Simulation summary

Compound & Space group & Method & Volume [Å^3/atom] & experiment \\
\hline
Ag$_3$Fe(AsO$_4$)$_2$ & C2/m & r2SCAN+U & 13 & - \\
ScGaO$_3$ & P6$_3$cm & r²SCAN & 11 & - \\
cubic KMnF$_3$ & - & r2SCAN+U & 15 & volume 14.65 Å³/atom (293 K, diffraction) \\
V$_5$S$_6$ & P-31c & r²SCAN & 16 & - \\